First-principles data

DFT-PBEsol run on ordered ZrGe0.5Si0.5O4 (Pm) finished: density = 5.331 g/cm³, mean distance to the nearest neighbour = 1.903 Å, lattice constant a = 4.541 Å, lattice constant b = 3.048 Å, lattice constant c = 9.254 Å, β of the conventional cell = 90.48 °
DFT-PBEsol run on ordered In0.5Ga0.5P0.5Sb0.5 (R3m) finished: density = 5.204 g/cm³, mean distance to the nearest neighbour = 2.476 Å, lattice constant a = 4.240 Å, lattice constant c = 20.74 Å, mean distance from the Ga site to its first shell of neighbours = 2.354 Å
DFT-PBE run on CsCl-type LiAu (Pm-3m) finished: density = 11.08 g/cm³, mean distance to the nearest neighbour = 2.708 Å, lattice constant a = 3.127 Å, mean distance from the Li site to its 8 nearest neighbours = 2.708 Å
DFT-PBE run on double perovskite Cs2CuInBr6 finished: density = 4.682 g/cm³, mean distance to the nearest neighbour = 2.938 Å, lattice constant a = 10.94 Å, mean distance from the Cu site to its 6 nearest neighbours = 2.696 Å
DFT-PBE run on rhombohedral Sb finished: density = 6.375 g/cm³, mean distance to the nearest neighbour = 2.951 Å, lattice constant a = 4.378 Å, lattice constant c = 11.46 Å, mean distance from the Sb site to its 3 nearest neighbours = 2.951 Å [observed: density = 6.68 g/cm³ (alpha (grey), rhombohedral, 298 K), a = 4.31, c = 11.279 Å (powder, 298 K)]
DFT-PBE run on PbGe (R-3m) finished: density = 7.700 g/cm³, mean distance to the nearest neighbour = 2.658 Å, lattice constant a = 3.803 Å, lattice constant c = 28.91 Å, mean distance from the Pb site to its 4 nearest neighbours = 3.404 Å
DFT-r2SCAN run on Pb2WO5 (C2/m) finished: density = 7.977 g/cm³, mean distance to the nearest neighbour = 1.979 Å, lattice constant a = 14.28 Å, lattice constant b = 5.834 Å, lattice constant c = 7.382 Å, β of the conventional cell = 113.3 ° [observed: a = 14.213, b = 5.801, c = 7.348 Å (single crystal, 297 K, single-crystal X-ray diffraction, on the paper's own axes)]
DFT-r2SCAN run on CsTaS3 (P63mc) finished: density = 4.734 g/cm³, mean distance to the nearest neighbour = 2.593 Å, lattice constant a = 7.416 Å, lattice constant c = 6.040 Å, mean distance from the S site to its 2 nearest neighbours = 2.491 Å
DFT (LDA) run on CoPdPt2Ni4 (Pmmm) finished: density = 13.80 g/cm³, mean distance to the nearest neighbour = 2.504 Å, lattice constant a = 3.548 Å, lattice constant b = 3.654 Å, lattice constant c = 7.334 Å, mean distance from the Pd site to its 12 nearest neighbours = 2.604 Å
DFT-PBE run on fcc Ir (Fm-3m) finished: density = 21.98 g/cm³, mean distance to the nearest neighbour = 2.739 Å, lattice constant a = 3.873 Å, mean distance from the Ir site to its 12 nearest neighbours = 2.739 Å [observed: density = 22420 kg/m³ (fcc, 290 K), a = 3.84 Å (fcc, 298 K)]
DFT-r2SCAN run on SnMgSSe (Pmm2) finished: density = 4.423 g/cm³, mean distance to the nearest neighbour = 2.657 Å, lattice constant a = 4.086 Å, lattice constant b = 5.556 Å, lattice constant c = 4.201 Å, mean distance from the Sn site to its 4 nearest neighbours = 2.848 Å
DFT-r2SCAN run on RuTaCN (P63mc) finished: density = 10.17 g/cm³, mean distance to the nearest neighbour = 2.023 Å, lattice constant a = 3.167 Å, lattice constant c = 11.58 Å, mean distance from the Ta site to its 6 nearest neighbours = 2.229 Å
DFT-PBEsol run on NiCu2 (Fm-3m) finished: density = 7.918 g/cm³, mean distance to the nearest neighbour = 2.330 Å, lattice constant a = 5.381 Å, mean distance from the Cu site to its 4 nearest neighbours = 2.330 Å
DFT-PBEsol run on Cd2SnGeO6 (R3) finished: density = 7.491 g/cm³, mean distance to the nearest neighbour = 1.984 Å, lattice constant a = 5.407 Å, mean distance from the Cd site to its 6 nearest neighbours = 2.369 Å
DFT-PBE run on NiAs-type PtPb finished: density = 14.45 g/cm³, mean distance to the nearest neighbour = 2.832 Å, lattice constant a = 4.385 Å, lattice constant c = 5.555 Å, mean distance from the Pb site to its 6 nearest neighbours = 2.887 Å [observed: a = 4.26, c = 5.47 Å (powder X-ray diffraction)]
DFT-PBE run on bcc Cr (remark: doubtful) finished: density = 7.492 g/cm³, mean distance to the nearest neighbour = 2.465 Å, lattice constant a = 2.846 Å, mean distance from the Cr site to its 8 nearest neighbours = 2.465 Å [observed: density = 7.19 g/cm³ (wrought metal), a = 2.878 Å (bcc)]